formula & symmetry & case & functional & remark & result & observed \\
\hline
A-type praseodymium(III) oxide & No. 164 & - & revPBE & - & cell volume per atom 16.6 A^3/atom & Pr2O3 (P321): volume = 15.40 Å³/atom (diffraction) \\
manganese titanate-I & - & - & r²SCAN+U & in its own antiferromagnetic order & net magnetization 0.00 μ_B/atom & - \\
AlTi₄N₃ MAX phase & - & - & BEEF-vdW & - & aggregate shear modulus 151 GPa; E_iso 360 GPa; polycrystalline Poisson's ratio ν 0.196; elastic tensor component C11 401 GPa; elastic tensor component C12 101 GPa; elastic tensor component C13 103 GPa & shear modulus = 127 GPa (polycrystal, 295 K, ultrasonic pulse-echo), Young's modulus = 310 GPa, Poisson's ratio = 0.22 \\
pentaniobium trisilicide & No. 140 & - & AM05 & - & cell volume per atom 15.8 A^3/atom & volume = 15.91 Å³/atom (diffraction) \\
B2 RhGa & - & - & r²SCANh & - & lattice parameter a 2.993 angstrom & a = 3.006 Å (B2) \\
elpasolite cesium sodium bismuth chloride & - & geometry: r2SCAN-rVV10 & G0W0 from HSE06 & - & calculated minimum direct energy gap 6.51 eV & - \\
LiBa₄Ga₅Se₁₂ & No. 114 & - & HSEsol & - & calculated E_g 2.90 eV & - \\
ErBiW₂O₉ & No. 62 & - & PBE+D3 & - & formation enthalpy -2.35 eV atom⁻¹ & - \\
L21 Ni₂TiSn & - & - & LAK & - & cell volume per atom 14.6 A^3/atom & volume = 14.11 Å³/atom (diffraction) \\
thorium oxyselenide & No. 129 & - & DFT-HSE06 & - & calculated minimum direct energy gap 1.54 eV & band gap = 1.65 eV (single crystal, single-crystal optical absorption) \\
pseudo-hollandite TlCr₅Se₈ & - & - & DFT-PBE & - & formation enthalpy -0.54 eV atom⁻¹ & - \\
magnesium tetraboride & No. 62 & - & BLYP & - & cell volume per atom 9.1 A^3/atom & volume = 9.04 Å³/atom (diffraction) \\